DFT results

At the AM05 level, the (001) facet of C54 TiSi2 [Fddd, #70] (12.7 Å slab) shows a density of electronic states g(E) within roughly 0.2 eV on either side of the Fermi level of 0.555 states/eV per atom.
At the PBEsol level, the (001) facet of Al3Ru2 [I4/mmm, #139] (21.4 Å slab) (remark: doubtful) shows a density of electronic states g(E) within roughly 0.2 eV on either side of the Fermi level of 0.231 states/eV per atom.
At the LDA (VWN) level, the (110) facet of B2 PdMn (17.4 Å slab) (remark: not the ground state) shows a density of electronic states g(E) within roughly 0.2 eV on either side of the Fermi level of 0.545 states/eV per atom, a spin polarization around the Fermi energy of -42.78 % and a max. atomic spin moment m_s of 3.970 μB.
At the r2SCAN level, the (110) facet of fluorite-type CuAl2 (16.4 Å slab) shows a density of electronic states g(E) within roughly 0.2 eV on either side of the Fermi level of 0.308 states/eV per atom.
According to PBEsol, the (11-20) facet of NbTaCN [R3m, #160] (9.4 Å slab) has a density of electronic states g(E) within roughly 0.2 eV on either side of the Fermi level of 0.451 states/eV per atom.
According to r2SCAN, Mn2BaP2 [I4/mmm, #139] has a density of electronic states g(E) within roughly 0.2 eV on either side of the Fermi level of 0.511 states/eV per atom, a spin polarization around the Fermi energy of -18.87 % and a max. atomic spin moment m_s of 1.757 μB. Experimentally, Mn2BaP2 (ThCr2Si2-type tetragonal, I4/mmm) has an ordered moment of 4.2 μB (powder, for Mn, neutron diffraction).
According to WC, fluorite-type Al2Au has a density of electronic states g(E) within roughly 0.2 eV on either side of the Fermi level of 0.306 states/eV per atom and a Fermi velocity averaged over the Fermi surface of 10.90 10⁵ m/s.
At the PBE level, the (110) facet of NbTiSi4 [F222, #22] (4.1 Å slab) shows a density of electronic states g(E) within roughly 0.2 eV on either side of the Fermi level of 0.617 states/eV per atom.
According to LDA (VWN), a thin (10-10)-oriented layer of PdTe2 (approximately 10 Å thick) (remark: doubtful) has a density of electronic states g(E) within roughly 0.2 eV on either side of the Fermi level of 0.286 states/eV per atom.
At the optB86b-vdW level, CaBe2Ge2-type Ni2ThP2 shows a density of electronic states g(E) within roughly 0.2 eV on either side of the Fermi level of 0.456 states/eV per atom.
At the PBEsol level, the (100) facet of W3Ge2Si4 [Fmm2, #42] (9.2 Å slab) shows a density of electronic states g(E) within roughly 0.2 eV on either side of the Fermi level of 0.577 states/eV per atom.
At the PBEsol level, a thin (110)-oriented layer of ZnLiN (t ≈ 10 Å, outermost Li atoms replaced with Cu) shows a density of electronic states g(E) within roughly 0.2 eV on either side of the Fermi level of 0.048 states/eV per atom.
At the PBE level, the (010) facet of FeB-type TiSi (5.4 Å slab) shows a density of electronic states g(E) within roughly 0.2 eV on either side of the Fermi level of 0.581 states/eV per atom.
At the LDA level, a (110) film of PdAu (about 10 Å thick ({100} on the underlying cubic axes), with Pt for the outermost Au) shows a density of electronic states g(E) within roughly 0.2 eV on either side of the Fermi level of 1.480 states/eV per atom.
At the PBE+D3(BJ) level, a 2D sheet of ordered WSe0.5Te1.5 [Pm, #6] (3-layer slab) shows a density of electronic states g(E) within roughly 0.2 eV on either side of the Fermi level of 0.200 states/eV per atom.
At the LDA level, the (110) facet of Au (13.2 Å slab) shows a density of electronic states g(E) within roughly 0.2 eV on either side of the Fermi level of 0.328 states/eV per atom.
According to PBEsol, B1 HfN has a density of electronic states g(E) within roughly 0.2 eV on either side of the Fermi level of 0.301 states/eV per atom and a Fermi velocity averaged over the Fermi surface of 10.95 10⁵ m/s.
At the PBE level, a thin (101)-oriented layer of Sn2Co (approximately 8 Å thick) shows a density of electronic states g(E) within roughly 0.2 eV on either side of the Fermi level of 0.684 states/eV per atom.
At the PBEsol level, the (10-10) surface of ScCuSi [P-62m] (11.0 Å film) shows a density of electronic states g(E) within roughly 0.2 eV on either side of the Fermi level of 0.318 states/eV per atom.
At the r2SCAN level, the (001) facet of NbHfO4 [I41/a, #88] (5.2 Å slab) shows a density of electronic states g(E) within roughly 0.2 eV on either side of the Fermi level of 0.749 states/eV per atom.
At the optB88-vdW level, the (110) surface of B2 FeRh [Pm-3m] (4.3 Å film) shows a density of electronic states g(E) within roughly 0.2 eV on either side of the Fermi level of 0.819 states/eV per atom, a spin polarization around the Fermi energy of -50.79 % and a max. atomic spin moment m_s of 3.261 μB.
According to optB86b-vdW, a thin (111)-oriented layer of W (t ≈ 7 Å, outermost W atoms replaced with Au) has a density of electronic states g(E) within roughly 0.2 eV on either side of the Fermi level of 0.916 states/eV per atom.
At the LDA level, the (110) facet of CaF2-type CoSi2 (9.4 Å slab) shows a density of electronic states g(E) within roughly 0.2 eV on either side of the Fermi level of 0.554 states/eV per atom.
According to PBEsol, the (110) surface of ScCoSn [Fmmm] (4.6 Å film) has a density of electronic states g(E) within roughly 0.2 eV on either side of the Fermi level of 0.811 states/eV per atom.
At the LDA level, the (100) facet of Al4Sr [I4/mmm, #139] (13.2 Å slab) shows a density of electronic states g(E) within roughly 0.2 eV on either side of the Fermi level of 0.313 states/eV per atom.
At the LDA level, the (10-10) facet of MoW2 [P-3m1, #164] (11.5 Å slab) shows a density of electronic states g(E) within roughly 0.2 eV on either side of the Fermi level of 0.664 states/eV per atom.
At the revPBE level, the (100) facet of Fe2YSi2 [I4/mmm, #139] (3.9 Å slab) (remark: doubtful) shows a density of electronic states g(E) within roughly 0.2 eV on either side of the Fermi level of 1.402 states/eV per atom.
At the optB88-vdW level, V2MnFe [P4/mmm] shows a density of electronic states g(E) within roughly 0.2 eV on either side of the Fermi level of 0.951 states/eV per atom, a Fermi velocity averaged over the Fermi surface of 2.537 10⁵ m/s, a spin polarization around the Fermi energy of 42.63 % and a max. atomic spin moment m_s of 0.616 μB.
At the AM05 level, the (001) surface of Sr2MnO4 [I4/mmm] (6.3 Å film) (remark: not the ground state; doubtful) shows a density of electronic states g(E) within roughly 0.2 eV on either side of the Fermi level of 0.153 states/eV per atom and a spin polarization around the Fermi energy of 99.07 %.
At the PBE+D3(BJ) level, ZrSeTe [P3m1, #156] shows a density of electronic states g(E) within roughly 0.2 eV on either side of the Fermi level of 0.257 states/eV per atom and a Fermi velocity averaged over the Fermi surface of 4.225 10⁵ m/s.
At the PBEsol level, the (100) surface of orthorhombic PdSe2 [Pbca] (15.8 Å film) shows a density of electronic states g(E) within roughly 0.2 eV on either side of the Fermi level of 0.572 states/eV per atom.
At the PBEsol level, FeNi3 [Pmmn, #59] shows a density of electronic states g(E) within roughly 0.2 eV on either side of the Fermi level of 0.862 states/eV per atom, a spin polarization around the Fermi energy of -63.03 % and a max. atomic spin moment m_s of 2.712 μB. In experiments on FeNi3 (phase not stated), the ordered moment is 2.91 μB (for Fe).